Simulation summary

InCu2SiS4 [I-42m], constrained to the AuCu2SiS4 lattice | r²SCAN | density of states N(E) averaged over approximately EF ± 0.2 eV 0.237 states/eV per atom
BaZnAl3 [I4mm] | MS-PBEl | density of states N(E) averaged over approximately EF ± 0.2 eV 0.333 states/eV per atom
ordered SrNiRuSi1.5Ge0.5 [C2], +1.5% isotropic strain within the (001) plane | GGA-PBEsol | density of states N(E) averaged over approximately EF ± 0.2 eV 0.407 states/eV per atom | strain-induced change in total energy 4.732 meV per atom | direction-averaged in-plane stress σip (positive for tension) 2.796 GPa
D03 Fe3Ge | DFT-LDA | density of states N(E) averaged over approximately EF ± 0.2 eV 0.862 states/eV per atom | Fermi-surface average of vF 2.482 10⁵ m/s | spin polarization near EF -22.66 % | maximum atom-resolved spin moment 2.514 μB; vs observed: Fe3Ge (Pm-3m): ordered moment = 2.2 μB (for Fe, by magnetisation measurements)
ScTiRu [P-62m] | HSE | density of states N(E) averaged over approximately EF ± 0.2 eV 0.824 states/eV per atom | Voigt–Reuss–Hill shear modulus 25.75 GPa | aggregate Young's modulus Y (VRH) 72.58 GPa | elastic stiffness c11 174.6 GPa | elastic stiffness c12 134.9 GPa | elastic stiffness c13 108.4 GPa
full-Heusler TiRu2Al | r2SCAN+SOC | density of states N(E) averaged over approximately EF ± 0.2 eV 0.872 states/eV per atom | Fermi-surface average of vF 3.388 10⁵ m/s
CdAg3 [P-6m2] | LDA+SOC | density of states N(E) averaged over approximately EF ± 0.2 eV 0.288 states/eV per atom
Pb3Ge2Si [P3m1] | OFR2 | density of states N(E) averaged over approximately EF ± 0.2 eV 0.131 states/eV per atom
Pt2Ag [P-3m1] | WC | density of states N(E) averaged over approximately EF ± 0.2 eV 1.046 states/eV per atom | Fermi-surface average of vF 4.413 10⁵ m/s
La2Cu2Sn [Immm] | optB88-vdW | density of states N(E) averaged over approximately EF ± 0.2 eV 0.789 states/eV per atom
BePbPAs [I2_12_12_1], constrained to the BeSnPAs lattice | r²SCAN | density of states N(E) averaged over approximately EF ± 0.2 eV 0.018 states/eV per atom
AuGeAs2 [C2/m] | r2SCAN-L | density of states N(E) averaged over approximately EF ± 0.2 eV 0.351 states/eV per atom | Fermi-surface average of vF 8.575 10⁵ m/s
WTaAl2 [Cmmm] | SCAN | density of states N(E) averaged over approximately EF ± 0.2 eV 0.567 states/eV per atom | Fermi-surface average of vF 5.824 10⁵ m/s
ZrTi2Al2 [P4/mbm] | r2SCAN+SOC | density of states N(E) averaged over approximately EF ± 0.2 eV 1.000 states/eV per atom
eta-Hf3N2 | revTPSS | density of states N(E) averaged over approximately EF ± 0.2 eV 0.305 states/eV per atom
HfNbSi2CGe3 [Cm] | DFT-LDA | density of states N(E) averaged over approximately EF ± 0.2 eV 0.372 states/eV per atom
PtPd5 [P-6m2] | r²SCAN | density of states N(E) averaged over approximately EF ± 0.2 eV 2.129 states/eV per atom | unscreened plasma energy averaged over polarisation directions 6.342 eV | in-plane Drude plasma frequency 6.826 eV | c-axis unscreened plasma energy 5.240 eV | bulk resistivity × MFP, directional mean 4.808 10⁻¹⁶ Ω m² | ρλ figure of merit for basal-plane transport 3.966 10⁻¹⁶ Ω m²
Hg2SnGeAs4 [I-42m] | TM | density of states N(E) averaged over approximately EF ± 0.2 eV 0.116 states/eV per atom
Hf2ZrAl [P4/mmm] | SCAN | density of states N(E) averaged over approximately EF ± 0.2 eV 0.707 states/eV per atom | Fermi-surface average of vF 3.070 10⁵ m/s
RhPt3Zn4 [P4/mmm], sheared by +1.5% between the [100] and [001] axes | GAM | density of states N(E) averaged over approximately EF ± 0.2 eV 0.223 states/eV per atom | strain-induced change in total energy 1.262 meV per atom | shear stress 1.817 GPa
ScIr2AuB2 [Cmmm] | GGA-PBEsol | density of states N(E) averaged over approximately EF ± 0.2 eV 0.399 states/eV per atom | Voigt–Reuss–Hill shear modulus 100.3 GPa | aggregate Young's modulus Y (VRH) 261.2 GPa | Poisson's ratio (Voigt–Reuss–Hill average) 0.302 | polycrystalline longitudinal elastic wave velocity vl 5.141 km/s | isotropic aggregate VS 2.737 km/s
Nb2WMo2 [I4/mmm] | LAK | density of states N(E) averaged over approximately EF ± 0.2 eV 0.544 states/eV per atom
Au3Si [Pmm2] | DFT-LDA | density of states N(E) averaged over approximately EF ± 0.2 eV 0.295 states/eV per atom | Fermi-surface average of vF 9.405 10⁵ m/s
Sr2AuSb [P4/mmm] | GGA-PBEsol | density of states N(E) averaged over approximately EF ± 0.2 eV 0.315 states/eV per atom | Fermi-surface average of vF 6.198 10⁵ m/s | Voigt–Reuss–Hill shear modulus 22.72 GPa | aggregate Young's modulus Y (VRH) 57.82 GPa | elastic stiffness c11 70.19 GPa | elastic stiffness c12 23.30 GPa
Ti2W2CN [I-4m2] | LDA (VWN) | density of states N(E) averaged over approximately EF ± 0.2 eV 0.734 states/eV per atom
PbSn [Pmma] | WC | density of states N(E) averaged over approximately EF ± 0.2 eV 0.194 states/eV per atom | Fermi-surface average of vF 6.693 10⁵ m/s
RuNi2Cu [P-6m2] | HISS | density of states N(E) averaged over approximately EF ± 0.2 eV 0.569 states/eV per atom | Fermi-surface average of vF 5.468 10⁵ m/s
Sn2S2SeTe [P3m1] | vdW-DF3-opt2 | density of states N(E) averaged over approximately EF ± 0.2 eV 0.302 states/eV per atom
Hf2SnSb3 [P-4m2] | GGA-PBEsol | density of states N(E) averaged over approximately EF ± 0.2 eV 0.348 states/eV per atom | Voigt–Reuss–Hill shear modulus 51.24 GPa | aggregate Young's modulus Y (VRH) 130.7 GPa | elastic stiffness c11 150.3 GPa | elastic stiffness c12 88.54 GPa | elastic stiffness c13 48.24 GPa
Lu2SnN [R-3m] | BEEF-vdW | density of states N(E) averaged over approximately EF ± 0.2 eV 0.271 states/eV per atom | Fermi-surface average of vF 6.319 10⁵ m/s
LaAg5 [F-43m] | HSE | density of states N(E) averaged over approximately EF ± 0.2 eV 0.479 states/eV per atom
ordered Sn0.5Ge0.4Si0.1 [Imm2], at a pressure of 2 GPa | BLYP | density of states N(E) averaged over approximately EF ± 0.2 eV 0.113 states/eV per atom